Relaxed structures from a DFT study of interstitial Mn in MoSe2 (P63/mmc)

They can include metastable forms and reference structures, such as a clean host or a free molecule. Learned potentials proposed many of the starting structures, and made any amorphous part.

A periodic cell (MnMo18Se36, charge +2, atomic moments summing to 4.8 μB), relaxed in r2SCAN+rVV10:
55
Lattice="9.916 0 0 4.958 8.5875 0 0 0 13.0926" pbc="T T T"
Mn 14.838 8.576 0.064
Se 1.641 0.988 1.744
Se 4.924 0.975 1.714
Se 8.21 0.991 1.737
Se 3.272 3.834 1.717
Se 6.577 3.833 1.712
Se 9.883 3.842 1.717
Se 4.929 6.662 1.744
Se 8.235 6.694 1.717
Se 11.53 6.695 1.716
Mo 3.286 1.936 3.379
Mo 6.555 1.933 3.378
Mo 9.877 1.938 3.386
Mo 4.919 4.764 3.381
Mo 8.222 4.785 3.375
Mo 11.533 4.786 3.375
Mo 6.584 7.643 3.386
Mo 13.173 7.644 3.382
Mo 9.878 7.655 3.374
Se 1.626 0.975 5.032
Se 4.926 0.974 5.039
Se 8.223 0.973 5.031
Se 3.272 3.832 5.041
Se 6.576 3.83 5.04
Se 9.882 3.84 5.035
Se 4.923 6.689 5.032
Se 8.234 6.695 5.035
Se 11.533 6.697 5.034
Se 3.285 1.923 8.181
Se 6.584 1.925 8.181
Se 9.894 1.929 8.183
Se 4.937 4.781 8.18
Se 8.243 4.785 8.176
Se 11.543 4.785 8.175
Se 6.595 7.644 8.184
Se 9.892 7.644 8.175
Se 13.193 7.643 8.185
Mo 1.644 0.975 9.832
Mo 4.94 0.964 9.84
Mo 8.235 0.977 9.83
Mo 3.284 3.833 9.84
Mo 6.597 3.834 9.841
Mo 9.899 3.851 9.837
Mo 4.942 6.681 9.831
Mo 8.264 6.683 9.837
Mo 11.531 6.683 9.836
Se 3.288 1.925 11.498
Se 6.582 1.925 11.498
Se 9.891 1.949 11.478
Se 4.935 4.777 11.499
Se 8.242 4.783 11.505
Se 11.544 4.784 11.499
Se 6.614 7.633 11.477
Se 9.893 7.644 11.5
Se 13.171 7.633 11.47

A periodic cell (MnMo18Se36, charge +2, net moment 5 μB), relaxed in HSE06:
55
Lattice="9.916 0 0 4.958 8.5875 0 0 0 13.0926" pbc="T T T"
Se 1.649 0.914 1.526
Se 4.955 0.907 1.528
Se 8.266 0.913 1.525
Se 3.294 3.783 1.529
Se 6.616 3.783 1.529
Se 9.913 3.781 1.521
Se 4.956 6.646 1.525
Se 8.264 6.641 1.522
Se 11.563 6.641 1.521
Mo 3.29 1.86 3.156
Mo 6.616 1.858 3.154
Mo 9.91 1.869 3.165
Mo 4.951 4.742 3.154
Mo 8.275 4.739 3.164
Mo 11.542 4.74 3.163
Mo 6.608 7.589 3.166
Mo 9.91 7.571 3.164
Mo 13.212 7.589 3.165
Se 1.647 0.913 4.801
Se 4.961 0.888 4.776
Se 8.267 0.912 4.801
Se 3.277 3.797 4.771
Se 6.633 3.79 4.771
Se 9.914 3.78 4.801
Se 4.956 6.647 4.801
Se 8.263 6.64 4.803
Se 11.566 6.641 4.807
Mn 4.938 2.835 6.484
Se 3.281 1.867 8.202
Se 6.634 1.868 8.195
Se 9.916 1.881 8.168
Se 8.268 4.748 8.169
Se 11.564 4.748 8.168
Se 4.959 4.775 8.195
Se 6.609 7.609 8.167
Se 9.917 7.601 8.168
Se 13.222 7.608 8.163
Mo 1.638 0.921 9.807
Mo 4.965 0.918 9.816
Mo 8.285 0.922 9.806
Mo 3.3 3.803 9.815
Mo 6.627 3.801 9.814
Mo 9.922 3.792 9.805
Mo 4.963 6.678 9.806
Mo 8.265 6.66 9.805
Mo 11.577 6.659 9.804
Se 3.298 1.878 11.44
Se 6.62 1.878 11.442
Se 9.915 1.879 11.448
Se 8.267 4.747 11.444
Se 11.567 4.748 11.444
Se 4.96 4.754 11.441
Se 6.608 7.608 11.448
Se 9.918 7.602 11.445
Se 13.224 7.609 11.448

A periodic cell (MnMo18Se36, charge +1, net moment 4 μB), relaxed in HSE06:
55
Lattice="9.916 0 0 4.958 8.5875 0 0 0 13.0926" pbc="T T T"
Se 1.665 0.972 1.712
Se 4.961 0.961 1.673
Se 8.247 0.979 1.694
Se 3.313 3.816 1.673
Se 6.609 3.818 1.674
Se 9.916 3.83 1.673
Se 4.965 6.652 1.702
Se 8.27 6.68 1.67
Se 11.563 6.681 1.674
Mo 3.323 1.918 3.316
Mo 6.581 1.922 3.325
Mo 9.906 1.937 3.329
Mo 4.957 4.755 3.317
Mo 8.263 4.776 3.311
Mo 11.572 4.764 3.309
Mo 6.622 7.618 3.324
Mo 9.907 7.636 3.31
Mo 13.208 7.625 3.318
Se 11.566 6.681 4.946
Se 1.656 0.962 4.95
Se 4.956 0.956 4.959
Se 8.256 0.96 4.954
Se 3.312 3.818 4.956
Se 6.611 3.825 4.957
Se 9.918 3.835 4.953
Se 4.957 6.677 4.951
Se 8.274 6.68 4.957
Se 3.307 1.906 8.14
Se 6.6 1.908 8.129
Se 9.916 1.91 8.135
Se 4.956 4.752 8.133
Se 8.263 4.763 8.129
Se 11.562 4.769 8.13
Se 6.617 7.627 8.132
Se 9.917 7.631 8.127
Se 13.217 7.626 8.136
Mo 1.665 0.962 9.768
Mo 4.966 0.952 9.776
Mo 8.251 0.97 9.762
Mo 3.301 3.823 9.777
Mo 6.61 3.811 9.775
Mo 9.917 3.832 9.77
Mo 4.968 6.651 9.757
Mo 8.292 6.666 9.761
Mo 11.55 6.669 9.77
Se 3.311 1.907 11.412
Se 6.604 1.908 11.416
Se 9.909 1.935 11.384
Se 4.958 4.757 11.413
Se 8.264 4.769 11.412
Se 11.56 4.771 11.413
Se 6.626 7.609 11.392
Se 9.913 7.627 11.413
Se 13.208 7.616 11.374
Mn 4.957 8.586 13.09

A periodic cell (MnMo18Se36, net moment 5 μB), relaxed in HSE06:
55
Lattice="9.916 0 0 4.958 8.5875 0 0 0 13.0926" pbc="T T T"
Mn 9.917 0.005 0.039
Se 4.952 0.966 1.699
Se 8.23 0.978 1.732
Se 3.31 3.811 1.698
Se 6.616 3.824 1.695
Se 9.922 3.859 1.664
Se 4.958 6.644 1.728
Se 8.296 6.672 1.668
Se 11.566 6.683 1.682
Se 1.651 0.956 1.75
Mo 3.316 1.917 3.341
Mo 6.583 1.929 3.341
Mo 9.877 2.013 3.343
Mo 4.959 4.742 3.341
Mo 8.282 4.784 3.326
Mo 11.565 4.778 3.325
Mo 6.671 7.551 3.345
Mo 9.918 7.63 3.327
Mo 13.187 7.612 3.338
Se 1.625 0.943 4.942
Se 4.952 0.959 4.973
Se 8.255 0.959 4.96
Se 3.303 3.814 4.972
Se 6.621 3.827 4.971
Se 9.921 3.861 4.99
Se 4.953 6.671 4.962
Se 8.299 6.667 4.989
Se 11.566 6.68 4.974
Se 3.317 1.911 8.121
Se 6.606 1.909 8.119
Se 9.912 1.905 8.113
Se 4.959 4.763 8.117
Se 8.259 4.769 8.104
Se 11.567 4.765 8.104
Se 6.609 7.627 8.111
Se 9.911 7.628 8.103
Se 13.214 7.625 8.115
Mo 1.667 0.955 9.745
Mo 8.256 0.951 9.748
Mo 9.914 3.839 9.73
Mo 4.96 6.667 9.748
Mo 8.279 6.668 9.736
Mo 11.545 6.665 9.74
Mo 4.968 0.938 9.756
Mo 3.309 3.829 9.758
Mo 6.614 3.822 9.758
Se 3.314 1.908 11.387
Se 6.607 1.907 11.391
Se 9.919 1.917 11.384
Se 4.959 4.764 11.396
Se 8.27 4.771 11.388
Se 11.557 4.766 11.39
Se 6.624 7.623 11.376
Se 9.91 7.617 11.395
Se 13.201 7.616 11.374

A periodic cell (MnMo18Se36, charge -1, net moment 2 μB), relaxed in HSE06 with forces of up to 0.11 eV/Å left:
55
Lattice="9.916 0 0 4.958 8.5875 0 0 0 13.0926" pbc="T T T"
Mn 3.322 1.945 0.49
Se 3.298 4.054 1.626
Se 1.546 0.883 1.736
Se 5.112 0.852 1.679
Se 8.27 0.952 1.714
Se 6.612 3.814 1.72
Se 9.894 3.819 1.714
Se 4.959 6.688 1.718
Se 8.255 6.655 1.716
Se 11.561 6.679 1.722
Mo 3.379 1.968 3.293
Mo 6.637 1.91 3.36
Mo 9.854 1.934 3.372
Mo 4.966 4.783 3.356
Mo 8.252 4.763 3.354
Mo 11.526 4.781 3.357
Mo 6.603 7.552 3.38
Mo 9.901 7.575 3.366
Mo 13.209 7.63 3.354
Se 1.708 0.98 4.928
Se 4.945 0.946 4.962
Se 8.257 0.947 5.011
Se 3.296 3.816 4.971
Se 6.606 3.812 4.991
Se 9.905 3.823 4.999
Se 4.943 6.67 5.011
Se 8.266 6.655 5.011
Se 11.563 6.67 4.998
Se 3.308 1.87 8.14
Se 6.654 1.935 8.077
Se 9.868 1.925 8.072
Se 4.969 4.78 8.113
Se 8.266 4.768 8.133
Se 11.554 4.775 8.111
Se 6.612 7.618 8.118
Se 9.921 7.606 8.113
Se 13.22 7.642 8.139
Mo 5.097 0.948 9.722
Mo 1.519 0.97 9.726
Mo 3.304 3.855 9.724
Mo 8.264 0.987 9.763
Mo 6.615 3.812 9.76
Mo 9.918 3.8 9.759
Mo 4.962 6.681 9.76
Mo 8.271 6.665 9.76
Mo 11.572 6.672 9.759
Se 3.307 1.86 11.209
Se 6.626 1.922 11.425
Se 9.893 1.916 11.432
Se 4.948 4.769 11.386
Se 8.266 4.766 11.397
Se 11.572 4.762 11.389
Se 6.608 7.638 11.383
Se 9.924 7.628 11.387
Se 13.22 7.639 11.39

A periodic cell (MnMo18Se36, charge -2, net moment 1 μB), relaxed in HSE06 with forces of up to 0.12 eV/Å left:
55
Lattice="9.916 0 0 4.958 8.5875 0 0 0 13.0926" pbc="T T T"
Mn 3.3 1.902 0.509
Se 3.307 4.021 1.627
Se 1.52 0.88 1.729
Se 5.122 0.86 1.651
Se 8.264 0.957 1.719
Se 6.608 3.812 1.704
Se 9.899 3.825 1.699
Se 4.957 6.681 1.725
Se 8.262 6.656 1.702
Se 11.558 6.675 1.712
Mo 3.399 1.971 3.296
Mo 8.258 4.765 3.347
Mo 6.632 1.925 3.361
Mo 9.835 1.957 3.374
Mo 4.98 4.773 3.359
Mo 11.519 4.788 3.353
Mo 6.62 7.538 3.374
Mo 9.902 7.572 3.358
Mo 13.197 7.624 3.35
Se 1.704 0.984 4.912
Se 4.953 0.941 4.965
Se 8.251 0.946 5.01
Se 3.293 3.827 4.966
Se 6.613 3.816 5
Se 9.905 3.837 5.005
Se 4.944 6.674 4.999
Se 8.276 6.654 5.008
Se 11.557 6.671 4.992
Se 3.27 1.928 8.148
Se 6.624 1.908 8.109
Se 9.91 1.919 8.122
Se 5.001 4.783 8.084
Se 8.261 4.773 8.136
Se 11.547 4.793 8.115
Se 6.608 7.575 8.064
Se 9.913 7.622 8.116
Se 13.235 7.632 8.142
Mo 1.597 0.817 9.728
Mo 4.994 0.939 9.728
Mo 3.356 3.943 9.73
Mo 8.264 0.964 9.762
Mo 6.607 3.813 9.763
Mo 9.914 3.843 9.764
Mo 4.999 6.659 9.761
Mo 8.244 6.691 9.761
Mo 11.568 6.689 9.76
Se 3.262 1.934 11.221
Se 6.6 1.897 11.4
Se 9.927 1.905 11.388
Se 4.982 4.772 11.423
Se 8.26 4.774 11.4
Se 11.569 4.787 11.396
Se 6.609 7.598 11.441
Se 9.913 7.641 11.39
Se 13.235 7.629 11.389

A periodic cell (MnMo18Se36, charge +3), relaxed in HSE06 with forces of up to 0.12 eV/Å left:
55
Lattice="9.916 0 0 4.958 8.5875 0 0 0 13.0926" pbc="T T T"
Mn 3.308 1.916 0.502
Se 6.625 3.825 1.644
Se 9.907 3.826 1.645
Se 8.266 6.669 1.645
Se 1.615 0.933 1.685
Se 4.997 0.932 1.695
Se 8.264 0.963 1.661
Se 3.304 3.866 1.698
Se 4.967 6.677 1.66
Se 11.562 6.678 1.653
Mo 3.298 1.903 3.32
Mo 6.616 1.931 3.288
Mo 9.904 1.929 3.289
Mo 4.984 4.763 3.288
Mo 8.259 4.767 3.281
Mo 11.534 4.768 3.292
Mo 6.625 7.611 3.29
Mo 9.897 7.606 3.293
Mo 13.214 7.627 3.284
Se 1.644 0.949 4.94
Se 4.966 0.95 4.938
Se 8.262 0.954 4.928
Se 3.306 3.829 4.935
Se 6.62 3.822 4.942
Se 9.908 3.82 4.943
Se 4.959 6.678 4.928
Se 8.262 6.671 4.944
Se 11.565 6.678 4.933
Se 3.306 1.907 8.168
Se 6.626 1.911 8.159
Se 9.901 1.91 8.159
Se 4.969 4.781 8.159
Se 8.264 4.771 8.182
Se 11.558 4.781 8.158
Se 6.604 7.618 8.159
Se 9.922 7.615 8.157
Se 13.219 7.63 8.177
Mo 1.618 0.935 9.782
Mo 5.003 0.932 9.781
Mo 8.267 0.96 9.81
Mo 6.608 3.817 9.812
Mo 9.93 3.816 9.811
Mo 3.309 3.867 9.781
Mo 4.964 6.679 9.811
Mo 8.268 6.694 9.81
Mo 11.57 6.679 9.813
Se 3.307 1.908 11.293
Se 6.613 1.9 11.438
Se 9.91 1.901 11.438
Se 4.953 4.775 11.441
Se 8.264 4.771 11.437
Se 11.569 4.774 11.446
Se 6.601 7.63 11.438
Se 9.921 7.629 11.444
Se 13.219 7.63 11.444

A periodic cell (MnMo18Se36, charge +3, net moment 4 μB), relaxed in HSE06 with forces of up to 0.12 eV/Å left:
55
Lattice="9.916 0 0 4.958 8.5875 0 0 0 13.0926" pbc="T T T"
Mn 3.306 1.91 0.418
Se 1.54 0.889 1.788
Se 5.072 0.889 1.786
Se 8.263 0.959 1.769
Se 6.621 3.822 1.759
Se 9.907 3.822 1.755
Se 3.307 3.948 1.785
Se 4.962 6.676 1.767
Se 8.264 6.669 1.755
Se 11.565 6.677 1.76
Mo 3.3 1.904 3.368
Mo 6.629 1.925 3.413
Mo 9.889 1.924 3.413
Mo 4.982 4.777 3.413
Mo 8.262 4.77 3.394
Mo 11.537 4.78 3.409
Mo 6.611 7.601 3.413
Mo 9.909 7.601 3.41
Mo 13.214 7.627 3.406
Se 1.663 0.962 5.013
Se 4.948 0.96 5.01
Se 8.262 0.955 5.043
Se 3.304 3.808 5.009
Se 6.625 3.827 5.044
Se 9.906 3.826 5.044
Se 4.956 6.679 5.043
Se 8.264 6.67 5.044
Se 11.567 6.679 5.044
Se 3.305 1.907 8.065
Se 6.636 1.914 8.064
Se 9.889 1.91 8.064
Se 4.978 4.788 8.064
Se 8.264 4.77 8.101
Se 11.549 4.788 8.063
Se 6.6 7.607 8.064
Se 9.922 7.606 8.063
Se 13.219 7.63 8.1
Mo 1.608 0.928 9.659
Mo 5.014 0.927 9.66
Mo 8.267 0.964 9.714
Mo 6.607 3.815 9.709
Mo 9.932 3.813 9.708
Mo 3.309 3.88 9.66
Mo 4.968 6.678 9.714
Mo 8.268 6.697 9.708
Mo 11.563 6.676 9.713
Se 3.306 1.908 11.136
Se 6.606 1.9 11.342
Se 9.921 1.899 11.341
Se 4.951 4.77 11.343
Se 8.265 4.771 11.341
Se 11.574 4.771 11.345
Se 6.606 7.641 11.341
Se 9.92 7.638 11.345
Se 13.218 7.63 11.349

A periodic cell (MnMo18Se36, charge -3), relaxed in HSE06:
55
Lattice="9.916 0 0 4.958 8.5875 0 0 0 13.0926" pbc="T T T"
Mn 3.289 1.901 0.59
Se 1.564 0.908 1.55
Se 5.03 0.93 1.559
Se 3.318 3.892 1.559
Se 8.261 0.975 1.688
Se 6.613 3.817 1.652
Se 9.919 3.816 1.653
Se 4.971 6.67 1.684
Se 8.264 6.681 1.655
Se 11.563 6.675 1.683
Mo 3.3 1.906 3.256
Mo 6.61 1.945 3.32
Mo 9.905 1.938 3.323
Mo 4.987 4.753 3.318
Mo 8.261 4.767 3.298
Mo 11.543 4.757 3.316
Mo 6.629 7.609 3.322
Mo 9.89 7.613 3.315
Mo 13.217 7.627 3.292
Se 8.259 0.948 4.942
Se 1.679 0.97 4.915
Se 4.93 0.967 4.914
Se 3.303 3.788 4.915
Se 4.953 6.679 4.94
Se 8.264 6.671 4.947
Se 11.572 6.682 4.934
Se 6.624 3.825 4.957
Se 9.909 3.824 4.95
Se 3.306 1.909 8.17
Se 6.62 1.92 8.154
Se 9.903 1.914 8.15
Se 4.976 4.771 8.158
Se 8.27 4.772 8.18
Se 11.556 4.774 8.155
Se 6.608 7.619 8.151
Se 9.917 7.618 8.153
Se 13.222 7.634 8.17
Mo 1.629 0.94 9.774
Mo 4.984 0.936 9.777
Mo 8.264 0.967 9.802
Mo 3.306 3.848 9.781
Mo 6.618 3.817 9.806
Mo 9.93 3.807 9.808
Mo 4.969 6.678 9.8
Mo 8.264 6.697 9.806
Mo 11.563 6.677 9.794
Se 6.592 1.903 11.442
Se 9.933 1.895 11.446
Se 4.95 4.761 11.44
Se 8.271 4.775 11.442
Se 11.582 4.768 11.442
Se 9.919 7.645 11.441
Se 13.22 7.633 11.436
Se 6.609 7.653 11.444
Se 3.298 1.903 11.479

A periodic cell (MnMo18Se36, charge -3), relaxed in HSE06 with forces of up to 0.17 eV/Å left:
55
Lattice="9.916 0 0 4.958 8.5875 0 0 0 13.0926" pbc="T T T"
Mn 3.341 1.966 0.492
Se 5.145 0.851 1.619
Se 1.547 0.904 1.725
Se 8.27 0.962 1.702
Se 6.64 3.797 1.663
Se 9.872 3.8 1.673
Se 3.291 4.034 1.703
Se 4.955 6.68 1.724
Se 8.251 6.654 1.712
Se 11.559 6.682 1.721
Mo 3.383 1.92 3.282
Mo 6.643 1.927 3.347
Mo 5.08 4.741 3.349
Mo 8.253 4.734 3.343
Mo 9.898 7.598 3.35
Mo 13.203 7.665 3.343
Mo 9.846 1.946 3.364
Mo 11.408 4.775 3.362
Mo 6.612 7.577 3.363
Se 1.7 0.988 4.921
Se 3.288 3.837 4.914
Se 4.954 0.957 4.959
Se 8.251 0.954 5.006
Se 6.639 3.793 5.022
Se 9.87 3.803 5.03
Se 4.941 6.669 4.981
Se 8.258 6.658 4.983
Se 11.558 6.693 4.98
Se 6.618 1.916 8.139
Se 9.922 1.915 8.137
Se 4.999 4.791 8.105
Se 8.265 4.77 8.133
Se 11.521 4.805 8.097
Se 6.607 7.58 8.084
Se 9.903 7.58 8.087
Se 3.311 1.944 8.172
Se 13.218 7.627 8.153
Mo 1.625 0.829 9.735
Mo 5.012 0.83 9.736
Mo 3.293 4.005 9.736
Mo 8.27 0.956 9.768
Mo 6.629 3.848 9.772
Mo 9.917 3.857 9.771
Mo 4.985 6.67 9.77
Mo 8.259 6.671 9.769
Mo 11.531 6.672 9.766
Se 3.312 1.95 11.207
Se 6.601 1.9 11.383
Se 9.94 1.899 11.381
Se 4.976 4.781 11.42
Se 8.265 4.771 11.416
Se 11.541 4.798 11.425
Se 6.611 7.606 11.437
Se 9.902 7.601 11.432
Se 13.216 7.627 11.389

A periodic cell (MnMo18Se36, charge +3, net moment 4 μB), relaxed in HSE06:
55
Lattice="9.916 0 0 4.958 8.5875 0 0 0 13.0926" pbc="T T T"
Se 1.671 0.968 1.742
Se 4.959 0.959 1.712
Se 8.245 0.971 1.74
Se 3.307 3.82 1.711
Se 6.613 3.821 1.707
Se 9.917 3.828 1.716
Se 4.961 6.658 1.741
Se 8.27 6.68 1.716
Se 11.565 6.681 1.716
Mo 3.319 1.919 3.351
Mo 6.59 1.919 3.352
Mo 9.912 1.923 3.365
Mo 4.954 4.75 3.352
Mo 8.256 4.769 3.353
Mo 11.569 4.77 3.354
Mo 6.619 7.626 3.365
Mo 9.913 7.638 3.354
Mo 13.207 7.628 3.364
Se 1.661 0.965 4.979
Se 4.959 0.965 4.986
Se 8.256 0.965 4.98
Se 3.31 3.82 4.986
Se 6.608 3.82 4.986
Se 9.917 3.828 4.985
Se 4.959 6.675 4.98
Se 8.269 6.682 4.985
Se 11.567 6.684 4.986
Se 3.306 1.903 8.1
Se 6.605 1.905 8.101
Se 9.915 1.913 8.106
Se 4.957 4.76 8.101
Se 8.265 4.768 8.1
Se 11.563 4.768 8.1
Se 6.617 7.623 8.106
Se 9.914 7.622 8.1
Se 13.212 7.623 8.107
Mo 4.96 0.95 9.732
Mo 1.666 0.96 9.722
Mo 8.255 0.961 9.721
Mo 3.305 3.817 9.732
Mo 6.618 3.818 9.733
Mo 9.919 3.837 9.734
Mo 4.962 6.665 9.721
Mo 8.284 6.668 9.735
Mo 11.554 6.668 9.735
Se 9.913 1.929 11.345
Se 6.628 7.616 11.346
Se 13.202 7.619 11.344
Se 3.308 1.907 11.37
Se 6.603 1.907 11.37
Se 4.956 4.759 11.37
Se 8.261 4.766 11.379
Se 11.567 4.767 11.375
Se 9.915 7.628 11.374
Mn -0.001 0 13.09

A periodic cell (MnMo18Se36, charge -1, net moment 4 μB), relaxed in HSE06 with forces of up to 0.18 eV/Å left:
55
Lattice="9.916 0 0 4.958 8.5875 0 0 0 13.0926" pbc="T T T"
Se 1.644 0.952 1.746
Se 4.952 0.966 1.698
Se 8.236 0.973 1.72
Se 3.311 3.811 1.7
Se 6.614 3.824 1.694
Se 9.921 3.861 1.659
Se 4.954 6.653 1.715
Se 8.3 6.668 1.661
Se 11.57 6.685 1.679
Mo 3.314 1.914 3.34
Mo 6.59 1.929 3.342
Mo 9.866 2.022 3.339
Mo 4.963 4.748 3.345
Mo 8.281 4.783 3.323
Mo 11.563 4.78 3.322
Mo 6.679 7.536 3.34
Mo 9.919 7.628 3.324
Mo 13.191 7.62 3.338
Se 1.617 0.937 4.934
Se 4.952 0.956 4.968
Se 8.255 0.959 4.963
Se 3.301 3.815 4.969
Se 6.62 3.826 4.97
Se 9.92 3.865 4.991
Se 4.953 6.676 4.964
Se 8.303 6.664 4.99
Se 11.568 6.682 4.974
Se 3.306 1.906 8.112
Se 6.57 1.924 8.096
Se 9.921 1.911 8.122
Se 4.954 4.723 8.095
Se 8.254 4.761 8.117
Se 11.573 4.773 8.117
Se 6.619 7.628 8.123
Se 9.922 7.631 8.118
Se 13.256 7.651 8.152
Mo 1.683 0.968 9.748
Mo 8.195 1.051 9.746
Mo 9.911 3.84 9.742
Mo 5.007 6.566 9.747
Mo 8.284 6.659 9.745
Mo 11.559 6.673 9.746
Mo 4.954 0.959 9.762
Mo 3.31 3.808 9.764
Mo 6.593 3.804 9.763
Se 13.229 7.636 11.339
Se 3.304 1.903 11.407
Se 6.574 1.919 11.425
Se 9.92 1.935 11.371
Se 4.952 4.726 11.427
Se 8.259 4.764 11.392
Se 11.562 4.776 11.387
Se 6.638 7.615 11.366
Se 9.921 7.621 11.388
Mn -0.001 0 13.089

A periodic cell (MnMo18Se36, net moment 3 μB), relaxed in HSE06:
55
Lattice="9.916 0 0 4.958 8.5875 0 0 0 13.0926" pbc="T T T"
Mn 3.218 1.949 0.529
Se 1.474 0.84 1.669
Se 5.072 0.902 1.709
Se 8.258 0.951 1.709
Se 6.629 3.825 1.715
Se 9.905 3.821 1.704
Se 3.33 4.027 1.653
Se 4.966 6.674 1.724
Se 8.268 6.667 1.708
Se 11.568 6.683 1.714
Mo 3.297 1.906 3.294
Mo 8.268 4.771 3.348
Mo 11.538 4.779 3.346
Mo 6.65 1.928 3.36
Mo 9.867 1.924 3.356
Mo 5.002 4.785 3.37
Mo 6.617 7.578 3.371
Mo 9.909 7.593 3.36
Mo 13.215 7.63 3.352
Se 4.942 0.964 4.948
Se 8.264 0.95 5.004
Se 1.672 0.964 4.95
Se 3.309 3.793 4.952
Se 6.634 3.817 5
Se 9.917 3.821 4.989
Se 4.959 6.679 5.008
Se 8.278 6.667 5.002
Se 11.567 6.669 4.989
Se 3.309 1.907 8.115
Se 6.632 1.913 8.108
Se 9.898 1.911 8.11
Se 4.974 4.78 8.106
Se 8.267 4.772 8.137
Se 11.556 4.782 8.109
Se 6.606 7.616 8.106
Se 9.923 7.613 8.109
Se 13.22 7.631 8.137
Mo 1.618 0.933 9.724
Mo 5.006 0.931 9.728
Mo 3.311 3.865 9.726
Mo 8.267 0.963 9.765
Mo 6.609 3.815 9.761
Mo 9.929 3.812 9.761
Mo 4.969 6.676 9.761
Mo 8.267 6.694 9.761
Mo 11.565 6.675 9.763
Se 3.315 1.903 11.248
Se 6.609 1.903 11.398
Se 9.922 1.899 11.399
Se 4.953 4.769 11.396
Se 8.265 4.771 11.396
Se 11.575 4.769 11.399
Se 6.607 7.64 11.396
Se 9.921 7.633 11.399
Se 13.221 7.629 11.4

A periodic cell (MnMo18Se36, charge +2, net moment 5 μB), relaxed in DD-RSH-CAM:
55
Lattice="9.916 0 0 4.958 8.5875 0 0 0 13.0926" pbc="T T T"
Se 1.648 0.914 1.522
Se 4.955 0.907 1.522
Se 8.267 0.912 1.521
Se 3.294 3.784 1.523
Se 6.617 3.784 1.523
Se 9.913 3.78 1.515
Se 4.956 6.647 1.521
Se 8.264 6.641 1.516
Se 11.564 6.642 1.515
Mo 6.617 1.858 3.148
Mo 4.951 4.743 3.148
Mo 3.289 1.86 3.151
Mo 9.91 1.869 3.162
Mo 8.277 4.74 3.158
Mo 11.54 4.741 3.156
Mo 6.608 7.589 3.163
Mo 9.91 7.569 3.158
Mo 13.211 7.588 3.162
Se 1.647 0.913 4.799
Se 4.961 0.882 4.766
Se 8.267 0.912 4.799
Se 3.272 3.801 4.76
Se 6.638 3.793 4.76
Se 9.914 3.781 4.799
Se 4.957 6.647 4.799
Se 8.264 6.639 4.801
Se 11.566 6.641 4.804
Mn 4.938 2.835 6.484
Se 3.276 1.863 8.213
Se 6.639 1.865 8.206
Se 9.915 1.88 8.171
Se 8.268 4.748 8.171
Se 11.564 4.748 8.17
Se 4.959 4.78 8.206
Se 6.609 7.609 8.17
Se 9.917 7.601 8.171
Se 13.222 7.609 8.165
Mo 1.635 0.92 9.813
Mo 4.965 0.918 9.822
Mo 8.287 0.921 9.812
Mo 3.299 3.803 9.821
Mo 6.627 3.801 9.82
Mo 9.922 3.792 9.807
Mo 4.963 6.681 9.812
Mo 8.265 6.66 9.807
Mo 11.578 6.66 9.807
Se 3.298 1.877 11.446
Se 6.62 1.878 11.447
Se 8.268 4.747 11.448
Se 11.566 4.748 11.448
Se 4.959 4.755 11.447
Se 9.918 7.601 11.449
Se 9.915 1.88 11.454
Se 6.609 7.607 11.455
Se 13.223 7.608 11.454

A periodic cell (MnMo18Se36, charge +1, net moment 4 μB), relaxed in DD-RSH-CAM:
55
Lattice="9.916 0 0 4.958 8.5875 0 0 0 13.0926" pbc="T T T"
Se 1.682 0.977 1.73
Se 4.962 0.968 1.69
Se 8.237 0.977 1.729
Se 3.316 3.819 1.691
Se 6.605 3.819 1.693
Se 9.914 3.825 1.693
Se 4.958 6.65 1.728
Se 8.265 6.68 1.696
Se 11.561 6.681 1.698
Mo 3.332 1.925 3.345
Mo 6.588 1.923 3.347
Mo 9.913 1.922 3.346
Mo 4.956 4.75 3.347
Mo 8.255 4.765 3.331
Mo 11.571 4.759 3.33
Mo 6.617 7.63 3.346
Mo 9.906 7.647 3.331
Mo 13.206 7.628 3.348
Se 1.663 0.965 4.975
Se 4.963 0.96 4.985
Se 8.26 0.962 4.978
Se 3.312 3.823 4.985
Se 6.61 3.821 4.984
Se 9.916 3.827 4.97
Se 4.96 6.679 4.979
Se 8.27 6.677 4.972
Se 11.558 6.676 4.969
Se 3.315 1.911 8.117
Se 6.604 1.911 8.114
Se 9.913 1.908 8.107
Se 4.957 4.761 8.116
Se 8.263 4.766 8.102
Se 11.562 4.764 8.101
Se 6.614 7.625 8.108
Se 9.911 7.627 8.101
Se 13.211 7.623 8.111
Mo 1.667 0.96 9.739
Mo 8.256 0.958 9.739
Mo 9.917 3.837 9.739
Mo 4.96 6.665 9.74
Mo 8.285 6.665 9.74
Mo 11.541 6.662 9.741
Mo 4.968 0.941 9.755
Mo 3.303 3.828 9.756
Mo 6.619 3.822 9.755
Se 3.312 1.907 11.388
Se 6.608 1.907 11.391
Se 9.916 1.937 11.358
Se 4.959 4.763 11.393
Se 8.268 4.769 11.393
Se 11.558 4.768 11.395
Se 6.637 7.611 11.357
Se 9.911 7.619 11.396
Se 13.191 7.611 11.356
Mn -0.001 -0.001 13.09
